{"formula": "tetragonal CoFeZn", "sg": "#107", "case": "(110)-oriented surface, 10.1 Å film", "xc": "HSE06 hybrid DFT", "density of states within about 0.2 eV of the Fermi level [states/eV per atom]": 0.230, "spin polarisation near the Fermi level [%]": 7.06, "largest spin moment on one atom [μB]": 3.262}
{"formula": "tetragonal CaPRh", "sg": "#109", "xc": "HSE06 hybrid DFT", "remark": "doubtful: it includes the strain energy of another functional's geometry", "formation energy [eV per atom]": -1.12}
{"formula": "monoclinic Te6TiZr2", "sg": "#12", "case": "two-dimensional crystal, 1 layer", "xc": "rMS-RPBEl", "work function [eV]": 4.77}
{"formula": "L12 AuCu3", "sg": "Pm-3m", "case": "Y substituting for Au, 1 in 8", "xc": "r2SCAN+SOC", "density of states within about 0.4 eV of the Fermi level [states/eV per atom]": 0.305}
{"formula": "orthorhombic Ba2Ga3Si", "sg": "#69", "case": "In dopant on a Si site (InSi), 1 in 4", "xc": "SevenNet-0 (machine-learned potential)", "substitution energy [eV]": 0.17}
{"formula": "W2S3Te", "sg": "C2/m", "case": "sheet, 3 layers", "xc": "HSE06+D3(BJ)", "theoretical smallest direct gap [eV]": 1.858, "hole mass (harmonic mean over directions) [m_e]": 0.663}
{"formula": "orthorhombic ZnV2O6 (zinc metavanadate)", "sg": "#38", "case": "(110)-oriented surface, 5.6 Å film", "xc": "HSE06 hybrid DFT", "theoretical smallest direct gap [eV]": 3.537, "experiment": "bulk ZnV2O6 (C2/m): smallest direct gap 2.6 eV (powder, diffuse reflectance)"}
{"formula": "Hg2Zn4SeTe5", "sg": "P3m1", "case": "neutral Te vacancy (site 3 of 5), 36-atom cell", "xc": "r2SCAN+D3(BJ)", "remark": "doubtful: the cell, or its vacuum, may be too small for this result", "net spin moment of the cell [μB]": 0.222, "largest spin moment on one atom [μB]": 0.044}
{"formula": "orthorhombic S4SnZr", "sg": "#26", "case": "two-dimensional crystal, 2 layers", "xc": "LAK", "ionization energy [eV]": 7.05}
{"formula": "La6GeTe5", "sg": "C2/m", "case": "(010) surface, 6.7 Å film", "xc": "r2SCAN+rVV10", "remark": "doubtful: it includes the strain energy of another functional's geometry", "surface energy [J/m²]": 0.83}
{"formula": "Au7AgIn6Sn2", "sg": "Pmm2", "xc": "GAM", "density of states within about 0.4 eV of the Fermi level [states/eV per atom]": 0.327}
{"formula": "trigonal BaBi2Li2Sr", "sg": "#164", "case": "(11-20)-oriented surface, 7.4 Å film", "xc": "HSE06 hybrid DFT", "theoretical smallest direct gap [eV]": 0.904}
{"formula": "rhombohedral Ba2LaO6Ru", "sg": "#148", "case": "Se dopant on a Ru site (SeRu), 1 in 4", "xc": "TPSSh", "remark": "not the ground state", "net spin moment of the cell [μB]": 4, "largest spin moment on one atom [μB]": 0.953}
{"formula": "rhombohedral Fe3Te4", "sg": "#148", "case": "Cl dopant on a Te site (ClTe) (3-fold site), 1 in 16", "xc": "DFT (PBEsol)", "density of states within about 0.4 eV of the Fermi level [states/eV per atom]": 0.739, "spin polarisation near the Fermi level [%]": 23.97, "net spin moment of the cell [μB]": 17.57, "largest spin moment on one atom [μB]": 1.928}
{"formula": "tetragonal AlTi5Zn2", "sg": "#139", "case": "(100)-oriented surface, 9.9 Å film", "xc": "r2SCAN meta-GGA", "work function [eV]": 3.95}
{"formula": "monoclinic Au5Ca4Si3", "sg": "#8", "case": "neutral Au-site vacancy (VAu) (site 3 of 5), 36-atom cell, from the pure elements", "xc": "mBEEF", "remark": "doubtful: it includes the strain energy of another functional's geometry", "formation energy [eV]": 1.69}
{"formula": "tetragonal SiTa3", "sg": "#82", "case": "(110)-oriented surface, 14.4 Å film", "xc": "optB88-vdW", "density of states within about 0.2 eV of the Fermi level [states/eV per atom]": 0.772}
{"formula": "monoclinic NiC4N2H8O4", "sg": "#12", "case": "F dopant on an O site (FO), 1 in 8", "xc": "HSE06 hybrid DFT", "remark": "doubtful: it includes the strain energy of another functional's geometry", "substitution energy [eV]": 1.24}
{"formula": "tetragonal CsKS", "sg": "#129", "case": "neutral Cs-site vacancy (VCs), 24-atom cell", "xc": "r2SCAN meta-GGA", "net spin moment of the cell [μB]": 0.999, "largest spin moment on one atom [μB]": 0.139}
{"formula": "orthorhombic Co3Mo", "sg": "#59", "case": "(100)-oriented surface, 6.0 Å film", "xc": "DFT (PBEsol)", "theoretical band gap [eV]": 0.00}
{"formula": "Ti3CuGa3", "sg": "C2/m", "xc": "r2SCAN meta-GGA", "lattice constant a [Å]": 10.29, "lattice constant b [Å]": 3.114, "lattice constant c [Å]": 14.04, "density [g/cm³]": 6.444, "mean distance to the nearest neighbour [Å]": 2.528, "β of the conventional cell [°]": 107.6}
{"formula": "half-Heusler PtSbYb", "case": "(110)-oriented surface, 9.2 Å film", "xc": "DFT (PBEsol)", "surface energy [J/m²]": 1.04}
{"formula": "Cu2Ga2S3Te", "sg": "C2", "case": "Pb substituting for Ga, 1 in 8", "xc": "PET-OMat-S (machine-learned potential)", "substitution energy [eV]": 1.16}
{"formula": "tetragonal AlCo2Ir", "sg": "#123", "case": "(110)-oriented surface, 5.5 Å film", "xc": "DFT (PBEsol)", "work function [eV]": 4.95}
{"formula": "Ru2Ni3CuAl6", "sg": "P4mm", "case": "neutral Cu-on-Ru antisite (site 2 of 2), 48-atom cell, from the pure elements", "xc": "r2SCAN meta-GGA", "remark": "doubtful", "formation energy [eV]": 0.50}
{"formula": "rhombohedral Cl4OS3U2", "sg": "#160", "xc": "HSE06+D3(BJ)", "remark": "doubtful: the cell and its end members may not have kept one structure", "energy of mixing from UO2Cl2 and US2Cl2 in the R-3m structure [meV/atom]": 11.52}
{"formula": "tetragonal SnS2 (stannic sulfide)", "sg": "#141", "case": "Be dopant on a Sn site (BeSn), 1 in 8", "xc": "HSE06 hybrid DFT", "theoretical widest gap near the Fermi level [eV]": 1.069, "theoretical gap between filled and empty levels [eV]": 0.000, "experiment": "SnS2 (P-3m1): band gap 2.1 eV (n-type)"}
{"formula": "A15 IrNb3", "case": "W dopant on an Ir site (WIr), 1 in 8", "xc": "vdW-DF3-opt2", "remark": "doubtful: it includes the strain energy of another functional's geometry", "substitution energy [eV]": 1.54}
{"formula": "LaPtAuSi2", "case": "(100) film, about 11 Å thick (on the ordered crystal's own axes), with Cu for the outermost Au", "xc": "DFT (PBEsol)", "mean distance to the nearest neighbour [Å]": 2.568, "height between the outermost atoms [Å]": 8.792, "distance from a replaced site to the nearest atom of the rest of the film [Å]": 2.433}
{"formula": "Mg3PdZn", "sg": "C2/m", "case": "(110) surface, 8.7 Å film", "xc": "HSEsol", "remark": "doubtful", "density of states within about 0.2 eV of the Fermi level [states/eV per atom]": 0.299}
{"formula": "trigonal MgScSe2", "sg": "#164", "case": "neutral interstitial Se (Se_i), 36-atom cell, from the pure elements", "xc": "r2SCAN+D3(BJ)", "remark": "doubtful: it includes the strain energy of another functional's geometry", "formation energy [eV]": 1.15}
{"formula": "tetragonal MnO2 (manganese(IV) oxide)", "sg": "#87", "case": "(110)-oriented surface, 6.9 Å film", "xc": "DFT (PBEsol)", "remark": "not the ground state", "magnetic moment [μB per atom]": 1.00}